Simulation summary

Calculations on Ca2PbCl6 (P-31m) (-0.75% biaxial strain in the (0001) plane) with r²SCAN+D3(BJ) yield a volume of 28.5 Å³ per atom. Calculations on LaWN3 (C2/m) with HSE06 yield a volume of 15.9 Å³ per atom. With SevenNet-l3i5 (machine-learned potential), we obtain for sodium indium bromide (NaIn2Br3) (C2/m, #12) (C2 configuration, 50% heteroatomic pairs) a volume of 34.9 Å³ per atom. Calculations on intermetallic Nb6Cr2Sn (Imm2, #44) (+1.5% (001) biaxial strain) with PET-MAD-S 1.6 (machine-learned potential) yield a volume of 17.2 Å³ per atom. With optPBE-vdW, we obtain for yttrium indium nitride (Y3InN2) (P63/mmc, #194) a volume of 19.2 Å³ per atom. Calculations on CrB-type YGe (Cmcm) with PBEsol yield a volume of 22.0 Å³ per atom. With HSE06+D3, we obtain for C8H7NSe2 (P21, #4) a volume of 12.5 Å³ per atom. With vdW-DF-cx, we obtain for vanadium oxide (V2O) (P-3m1, #164) a volume of 10.3 Å³ per atom. As measured, unstrained TaTe2 (C2/m) has a volume of 26.32 Å³/atom (diffraction). With rev-vdW-DF2, we obtain for 1T'-TaTe2 (+1.5% (100) biaxial strain) a volume of 26.8 Å³ per atom. Calculations on yttrium copper germanide (Y3Cu4Ge4) (Immm, #71) with PET-OMat-S (machine-learned potential) yield a volume of 17.7 Å³ per atom. Calculations on NbIrCoCu (F-43m) with vdW-DF-cx yield a volume of 13.4 Å³ per atom. In experiments on CuNbO3 (C2/m), the volume is 13.54 Å³/atom (diffraction). Calculations on copper niobium oxide (CuNbO3) (C2/m, #12) with PET-MAD-S 1.6 (machine-learned potential) yield a volume of 13.6 Å³ per atom. Calculations on intermetallic YCo2Al2 (I4/mmm, #139) with HSE06 yield a volume of 15.7 Å³ per atom. Calculations on Tl2FeSe2 (Ibam) with PBEsol (remark: not the ground state; doubtful: it relaxed to a cell whose proportions differ from the given one's by over 8%) yield a volume of 25.8 Å³ per atom. Calculations on copper gallium indium oxide (Cu2GaInO4) (P-3m1, #164) with LDA+U yield a volume of 12.0 Å³ per atom. Calculations on cesium sodium tantalum oxide (CsNaTa2O6) (Amm2, #38) with PBEsol yield a volume of 13.1 Å³ per atom. With GFN1-xTB (tight binding), we obtain for beryllium selenide (BeSe2) (Pa-3, #205) (at a pressure of 2 GPa) a volume of 16.3 Å³ per atom. With r²SCAN, we obtain for intermetallic U2Hf (P6/mmm, #191) a volume of 20.3 Å³ per atom. Calculations on GeP2 (Pa-3, #205) with rSCAN yield a volume of 17.6 Å³ per atom. When unstrained AuSn (P63/mmc) is measured, the volume is 22.35 Å³/atom (diffraction). With HSE06, we obtain for delta-AuSn (P63/mmc) (+2% biaxial strain in the (0001) plane) a volume of 23.7 Å³ per atom. With PET-OMat-S (machine-learned potential), we obtain for Ca2Sb3AsP2 (P1, #1) a volume of 27.0 Å³ per atom. With PET-MAD-S 1.6 (machine-learned potential), we obtain for Sc4CSeS (Imma, #74) a volume of 19.7 Å³ per atom. With HSE06, we obtain for NiLaBaSbO6 (Cm, #8) (at a pressure of 8 GPa) a volume of 12.4 Å³ per atom. Calculations on Sn2Se3Te (R3m, #160) with r²SCAN+rVV10 yield a volume of 26.5 Å³ per atom. With r²SCAN, we obtain for hafnium titanium iron antimonide (HfTiFe3Sb2) (Cm, #8) (atomic ordering with R3m symmetry) a volume of 15.4 Å³ per atom. Measurements on TiS2 (C2/m) find a volume of 39.12 Å³/atom (diffraction). Calculations on titanium sulfide (TiS2) (R-3m, #166) with r²SCAN+D3(BJ) yield a volume of 20.8 Å³ per atom. With MS1, we obtain for sodium actinium ruthenium selenide (NaAc2RuSe6) (Fm-3m, #225) (remark: not the ground state) a volume of 25.5 Å³ per atom. With MACE-MPA-0 (machine-learned potential), we obtain for In2TeS (P4/mmm, #123) a volume of 27.6 Å³ per atom. With SevenNet-0 (machine-learned potential), we obtain for barium gallium tin phosphide (Ba2GaSnP) (P21/m, #11) a volume of 35.6 Å³ per atom. Calculations on intermetallic Re3Co (P63/mmc, #194) with PET-OMat-S (machine-learned potential) yield a volume of 13.8 Å³ per atom. With PET-OMat-S (machine-learned potential), we obtain for Sr12Si3GeO4 (Pm, #6) (uniaxial strain ε = -3% along [001]) a volume of 25.7 Å³ per atom. With PBEsol, we obtain for EuOH (R-3m, #166) a volume of 13.2 Å³ per atom.